Computed values

Calculations on lithium strontium antimonide (Li4SrSb2) in R-3m, rhombohedral (shear strain of +1.5% between the [1-100] and [0001] directions) with DFT-HSE06 (remark: without LO-TO splitting) yield a top optical phonon of 390 cm⁻¹.
Calculations on V2GaC in P63/mmc with LAK yield a volume of 12.1 Å³ per atom.
With DFT-PBEsol, we obtain for Pb2SSnTe2 in P3m1, trigonal (under an applied pressure of 6 GPa) a lowest optical phonon at the zone centre (negative if imaginary) of 60.78 cm⁻¹.
Calculations on intermetallic WRu2Ag in Ama2, orthorhombic (at the lattice parameters of WRu2Ir) with DFT-PBEsol yield an electron-phonon coupling constant λ of 0.485 and an electrons' mean free path at 300 K of 3.783 nm.
Calculations on 1T-SnSe2 in P-3m1 with vdW-DF3-opt2 yield a volume of 26.1 Å³ per atom. In the lab, SnSe2 (P-3m1) shows a volume of 25.64 Å³/atom (diffraction).
Calculations on intermetallic Hf4GaPb in I422, tetragonal (at the lattice parameters of Hf4AlPb) with TM yield a calculated band gap of 0.00 eV.
With DFT-r2SCAN, we obtain for SrMgAg5 in I-4m2 an energy of formation of -0.20 eV per atom.
With DFT-HSE06, we obtain for lanthanum scandium platinum germanide (LaScPt2Ge2) in P-3m1, trigonal a calculated band gap of 0.00 eV.
Calculations on CuAgSe4O10 in P-1 with vdW-DF2 yield a net moment of 0.00 μB per atom.
Calculations on BaO8Sb2Zr in P-3m1, trigonal with DFT-HSE06 yield a calculated band gap of 4.42 eV.
Calculations on intermetallic Pd3Ag in Pm-3m, cubic ((001) in-plane biaxial strain of -0.75%) with MVS (remark: doubtful) yield a mean Fermi velocity of 2.967 10⁵ m/s.
With SCAN, we obtain for CInNSi in P3m1, trigonal a mean electron mass of 0.23 electron masses.
Calculations on nickel aluminum phosphide (NiAlP) in F-43m, cubic with AM05 yield an elastic Debye temperature of 459.3 K.
Calculations on intermetallic CrAg5 in Cmmm, orthorhombic with PET-OMat-S (machine-learned potential) yield an energy of formation of 0.17 eV per atom.
Calculations on T′-lanthanum cuprate in I4/mmm, tetragonal ((110) in-plane biaxial strain of +3%) with PBEsol+DMFT (remark: doubtful: the run may have ended in a false, metastable or unconverged electronic or spin state) yield a largest lasting moment of a d shell in the paramagnet of 0.103 μB, a largest instantaneous moment of a d shell of 0.678 μB and a mass enhancement of the quasiparticles of 1.226.
With DFT-r2SCAN, we obtain for potassium copper carbide (KCuC2) in P4/mmm, tetragonal a mean electron mass of 0.52 electron masses.
With DFT-r2SCAN, we obtain for Al3GaIn2Sr2Zn2 in C2, monoclinic (at the lattice parameters of Sr2Zn2In2Cd3Ga) a lowest optical phonon at the zone centre (negative if imaginary) of 61.33 cm⁻¹.
With DFT-r2SCAN, we obtain for magnesium palladium antimonide (Mg2Pd3Sb) in P-3m1, trigonal ((0001) in-plane biaxial strain of +1.2%) (remark: without LO-TO splitting) a top optical phonon of 259 cm⁻¹.
Calculations on calcium scandium niobium oxide (Ca2ScNbO6) in R-3, rhombohedral (at the lattice parameters of Sr2ScNbO6) with DFT-HSE06 yield a calculated band gap of 4.81 eV.
Calculations on dititanium carbide in Pbcn, orthorhombic with LAK yield a density of states within about 0.4 eV of the Fermi level of 0.706 states/eV per atom and an energy relative to the Fd-3m structure of 60.08 meV/atom.
With PET-OMat-S (machine-learned potential), we obtain for intermetallic SrZn3Ga in I4mm, tetragonal an energy of formation of -0.29 eV per atom.
With optB88-vdW, we obtain for gallium aluminum nitride (GaAlN2) in P4/mmm, tetragonal (under an applied pressure of 12 GPa) a volume of 8.9 Å³ per atom.
Calculations on intermetallic TiZr2Pt in Ama2, orthorhombic with DFT-PBEsol yield a lowest optical phonon at the zone centre (negative if imaginary) of 97.21 cm⁻¹, an electron-phonon coupling constant λ of 0.809 and an electrons' mean free path at 300 K of 1.883 nm.
With DFT-PBEsol, we obtain for ε-Fe2N-type divanadium carbide a bulk modulus of 266 GPa.